First-principles data

crystal, space group, case, method, remark, result, expt.
γ′-AlNi3, -, -, PBEsol, -, unit cell dimension a 3.519 Å, "a = 3.57 Å (L1_2 (γ'), 298 K, stoichiometric)"
CdSc2S4, Fd-3m, -, r²SCAN+rVV10, -, volume per atom 22 A^3/atom, -
LiEuPSe4, Ama2, -, r2SCAN, -, energy required to separate the solid into free neutral atoms 3.53 eV atom⁻¹, -
orthorhombic W2BiEuO9, #62, -, PBE+D3, -, magnetic moment 0.5 μ_B/atom, -
triclinic NbBr5, #2, -, r²SCAN+D3, -, calculated band gap Eg 1.8 eV, NbBr5 (phase not stated): band gap = 2.0 eV
ferroelectric NbLiO3, -, -, PBEsol, -, calculated minimum direct band gap 3.53 eV, "smallest direct gap = 4.0 eV (single crystal, 298 K, direct transition)"
K4Nb6O17, Pna21, -, r²SCAN+D3, without LO-TO splitting, maximum zone-center phonon frequency (no LO-TO splitting) 926 cm⁻¹, -
zinc blende AlP, -, -, PBE, -, unit cell dimension a 5.509 Å, "a = 5.451 Å (sphalerite, 298 K)"
B2 AlRh, -, -, BEEF-vdW, -, volume per atom 14 A^3/atom, -
monoclinic Ti5Sr2Ba3O15, #12, -, r²SCAN+rVV10, -, calculated band gap Eg 2.2 eV, "Ba0.6Sr0.4TiO3 (alloy, Pm-3m): optical gap = 3.1 eV (ceramic, UV-vis absorption)"
rhombohedral LuNaS2, #166, geometry: r2SCAN, "G0W0 and the Bethe-Salpeter equation, for the lowest exciton, which may be dark or indirect", "estimated for the indirect exciton, with the direct one at 4.58 eV", calculated optical bandgap 3.52 eV, -
delta′-LiAl3, Pm-3m, -, revPBE, -, bulk modulus B 62 GPa, -
anti-NiAs-type CrH, -, -, rVV10, -, volume per atom 7 A^3/atom, -
T′-Nd2CuO4, I4/mmm, -, vdW-DF3-opt2, 4f moments left out, m_spin(Cu) 0.05 Bohr magnetons, "ordered moment = 0.4 μB (single crystal, for Cu, 78 K, neutron diffraction)"
monoclinic CoPS3, #12, -, LAK, -, unit cell dimension a 5.985 Å; lattice constant b 10.393 Å; lattice parameter c 6.838 Å; angle between the a and c axes 106.76 °, "a = 5.895, b = 10.19 Å (monoclinic layered, single crystal, 160 K, single-crystal neutron diffraction, on the paper's own axes)"
monoclinic Pb7O7BBr3, #15, -, vdW-DF3-opt2, -, volume per atom 21 A^3/atom, "volume = 21.17 Å³/atom (293 K, diffraction)"
monazite-(Nd) (NdPO4), -, -, vdW-DF2, 4f levels left out, calculated band gap Eg 5.5 eV, -
ZrPt, Cmcm, -, PBEsol, -, unit cell dimension a 3.399 Å; lattice constant b 10.302 Å; lattice parameter c 4.269 Å, -
tetragonal Be4B, #129, -, r²SCAN0, -, elastic stiffness constant C33 311 GPa; elastic stiffness constant C44 183 GPa; elastic stiffness constant C66 119 GPa, -
cubic Laves phase Co2Nb, -, -, revPBE+D3, -, volume per atom 12 A^3/atom, volume = 12.95 Å³/atom (diffraction)
orthorhombic ZrCuCsS3, #63, -, BLYP, -, unit cell dimension a 3.890 Å; lattice constant b 16.023 Å; lattice parameter c 10.082 Å, "a = 3.781 Å (single crystal, 293 K, single-crystal X-ray diffraction, on the paper's own axes)"
orthorhombic CuTe, -, -, BEEF-vdW, -, vL 2.29 km/s; shear sound velocity 1.35 km/s; Debye temp. 143 K, -
CaGeO3 perovskite, #62, -, r2SCAN, -, ΔHf -2.5 eV atom⁻¹, "CaGeO3 (triclinic, P-1): formation enthalpy = -1285.3 kJ/mol, or -2.6642 eV/atom (298 K)"
Bi2Ge3O9, P63/m, -, AM05, -, bulk modulus B 39 GPa, -
Na, Im-3m, -, revPBE+D3, -, bulk modulus B 9 GPa, bulk modulus = 6.8 GPa (experimental value quoted from Kittel's table)
rock salt NaCl, #225, -, PBE, -, polycrystalline shear modulus G 14.3 GPa; tensile modulus (isotropic) 35.7 GPa; effective isotropic Poisson ratio 0.249; elastic stiffness constant C11 47.3 GPa; elastic stiffness constant C12 11.9 GPa; elastic stiffness constant C13 11.9 GPa, "shear modulus = 15 GPa (300 K), Young's modulus = 40 GPa (rock salt), Poisson's ratio = 0.248 (treated as isotropic solid), C11 = 49.11 GPa (halite, single crystal, 298 K), C12 = 13 GPa (rock-salt, 298 K)"
tetragonal Mn2B, I4/mcm, -, r²SCANh, -, m_spin(Mn) 3.17 Bohr magnetons; m_spin(B) 0.00 Bohr magnetons, -
WCl4, C2/m, -, AM05, -, unit cell dimension a 17.699 Å; lattice constant b 6.436 Å; lattice parameter c 11.463 Å; angle between the a and c axes 130.45 °, "a = 11.782, b = 6.475, c = 8.062 Å (single crystal, single-crystal X-ray diffraction, on the paper's own axes)"
polydymite (Ni3S4), -, -, PBE+D3, D3 may have made this false, ΔHf -0.5 eV atom⁻¹, formation enthalpy = -301.2 kJ/mol (298 K)
orthorhombic Li2GeO3, #36, -, revPBE+D3, -, electronic dielectric constant 3.04, -
monoclinic In4P6S18, #14, -, PBE, -, unit cell dimension a 7.759 Å; lattice constant b 10.692 Å; lattice parameter c 18.559 Å; angle between the a and c axes 105.53 °, -
orthorhombic GaNdO3, #62, -, vdW-DF-cx, -, vL 6.20 km/s; shear sound velocity 3.32 km/s; Debye temp. 486 K, "Debye temperature = 514.2 K (77 K, from elastic constants, ultrasonic elastic constants)"